Simulation summary

orthorhombic La3GaTe6 [Cmc2_1]; hybrid DFT (HSE06); calculated lowest direct bandgap 1.67 eV
tetragonal Zr3SiO8 [I-42m]; PBE0; calculated lowest direct bandgap 6.68 eV; calculated band-gap energy (incl. SOC) 6.47 eV; density 5.59 g/cm³; energy above the convex hull of competing phases 53 meV per atom
KNbSi2O7 [P4bm]; hybrid DFT (HSE06); calculated lowest direct bandgap 5.43 eV; density 3.18 g/cm³; energy above the convex hull of competing phases -18 meV per atom
tetragonal TiSn2O4 [P4_2/mbc]; hybrid DFT (HSE06); calculated lowest direct bandgap 2.00 eV; calculated band-gap energy (incl. SOC) 1.95 eV; vs measured: optical gap = 1.5 eV (roughly, the onset of the photovoltage, at an unstated temperature, by surface photovoltage spectroscopy, on a powder), band gap = 1.5 eV (powder, surface photovoltage spectroscopy)
orthorhombic NaAl5Ti2O12 [Pbam]; r2SCANh; calculated lowest direct bandgap 4.21 eV; density 3.67 g/cm³; energy above the convex hull of competing phases -4 meV per atom; vs measured: density = 3.6 g/cm³ (single crystal, X-ray density, Weissenberg X-ray diffraction)
tetragonal MgAl2Te4 [I-4]; hybrid DFT (HSE06); calculated lowest direct bandgap 2.99 eV
trigonal InGeTe3 [P-31m]; hybrid DFT (HSE06); calculated lowest direct bandgap 1.04 eV
Ce6ScO12 [R-3]; hybrid DFT (HSE06); calculated lowest direct bandgap 0.18 eV